{"compound": "rhombohedral ZnCd3S2Te2", "space_group": "R3m, #160", "method": "DFT-PBEsol", "remark": "without LO-TO splitting", "highest optical phonon frequency at Γ [cm^-1]": 304}
{"compound": "rhombohedral MgB2GeO6", "space_group": "R-3, #148", "system": "biaxially strained by +1.5% in the (11-20) plane", "method": "DFT-r2SCAN", "a [Å]": 4.618, "lattice parameter c [Å]": 14.62, "mass density [g/cm3]": 4.002, "average nearest-neighbour interatomic distance [Å]": 1.504, "minimum first-shell distance around B [Å]": 1.376, "distance from B to its farthest first-shell neighbor [Å]": 1.381}
{"compound": "monoclinic SnAg2BaS2Se2", "space_group": "C2, #5", "system": "biaxially strained by -1% in the (001) plane", "method": "DFT-PBEsol", "E_strain [meV/atom]": 0.800, "average in-plane stress (σxx + σyy)/2 (tensile > 0) [GPa]": -0.504}
{"compound": "orthorhombic Au2Pd3Zr", "space_group": "Cmmm, #65", "method": "SevenNet-l3i5 (machine-learned potential)", "ΔHf [eV per atom]": -0.5}
{"compound": "B1 aluminium nitride", "method": "DFT-r2SCAN", "remark": "without LO-TO splitting", "highest optical phonon frequency at Γ [cm^-1]": 475, "lab value": "AlN (F-43m): highest zone-centre phonon 646 cm⁻¹ (film, infrared spectroscopic ellipsometry)"}
{"compound": "SrAgPdSi2", "space_group": "I-4m2", "method": "DFT-PBEsol", "elastic tensor component C33 [GPa]": 163.0, "elastic tensor component C44 [GPa]": 55.90, "intraband plasma frequency ωp (isotropic average) [eV]": 5.304, "free-carrier plasma energy in the ab plane [eV]": 4.842, "Drude plasma energy ħω_p along the c axis [eV]": 6.124, "(ρλ)_avg over directions [10⁻¹⁶ Ω m²]": 12.47}
{"compound": "tetragonal bismuth oxyselenide (Bi2O2Se)", "space_group": "I4/mmm, #139", "method": "PET-OMAD-S (machine-learned potential)", "elastic tensor component C44 [GPa]": 11.13, "Poisson's ratio from the Hill-averaged bulk and shear moduli": 0.339, "isotropic aggregate VP [km/s]": 3.589, "polycrystalline shear wave velocity [km/s]": 1.772, "Debye temperature derived from elastic moduli [K]": 225.2, "lab value": "Poisson's ratio 0.36, longitudinal speed of sound 3541 m/s, transverse speed of sound 1637 m/s"}
{"compound": "tetragonal BaClBr", "space_group": "P4/nmm, #129", "method": "DFT-PBEsol", "remark": "without LO-TO splitting", "highest optical phonon frequency at Γ [cm^-1]": 160}
{"compound": "hexagonal Al2AgPtTi2", "space_group": "P-6m2, #187", "method": "PET-OMAD-S (machine-learned potential)", "elastic tensor component C44 [GPa]": 32.50, "Poisson's ratio from the Hill-averaged bulk and shear moduli": 0.342, "isotropic aggregate VP [km/s]": 5.021, "polycrystalline shear wave velocity [km/s]": 2.459, "Debye temperature derived from elastic moduli [K]": 330.2}
{"compound": "CaMg3AsSe2Cl", "space_group": "Immm", "method": "DFT-HSE06", "mean bond length at the Mg site for 6-fold coordination [Å]": 2.818}
{"compound": "cubic Cd2Ba", "space_group": "Fd-3m, #227", "system": "keeping the BaIn2 lattice", "method": "HISS", "electronic DOS in a window of about ±0.2 eV centered on the Fermi energy [states/eV per atom]": 0.790}
{"compound": "rhombohedral AlInMgO4", "space_group": "R3m, #160", "method": "MS0", "ΔHf [eV per atom]": -2.6}
{"compound": "orthorhombic AlGa2ScN4", "space_group": "Cmmm, #65", "method": "DFT-PBEsol", "remark": "without LO-TO splitting", "highest optical phonon frequency at Γ [cm^-1]": 682}
{"compound": "triclinic AgSeO3", "space_group": "P-1, #2", "method": "r2SCAN+D3(BJ)", "remark": "doubtful: it relaxed to a cell whose proportions differ from the given one's by over 8%", "cell volume per atom [A^3/atom]": 16}
{"compound": "Pb2ZnSn3Se6", "space_group": "C2/m", "method": "DFT-r2SCAN", "remark": "doubtful", "average electron effective mass [m0]": 0.18}
{"compound": "triclinic MgP4O8", "space_group": "P-1, #2", "method": "DFT-PBEsol", "ΔHf [eV per atom]": -1.5}